DFT results

ZnO [F-43m], -3% biaxial strain in the (111) plane, other dimensions held; PBE+D3(BJ); calculated bandgap energy: 0.76 eV [expt.: unstrained ZnO (zinc blende, F-43m): band gap 3.27 eV]
half-Heusler LiZnAs, at 4 GPa; GW (G₀W₀@PBE); calculated bandgap energy: 1.39 eV [expt.: LiZnAs (F-43m) at ambient pressure: band gap 1.5 eV (direct)]
O3-NaRhO2 [R-3m], +1% biaxial strain in the (0001) plane; SCAN; calculated bandgap energy: 1.83 eV [expt.: unstrained NaRhO2 (R-3m): band gap 1.8 eV (298 K, UV-vis diffuse reflectance)]
CsNaS [P4/nmm], at 0.5 GPa; HSE06@PBE; calculated bandgap energy: 3.71 eV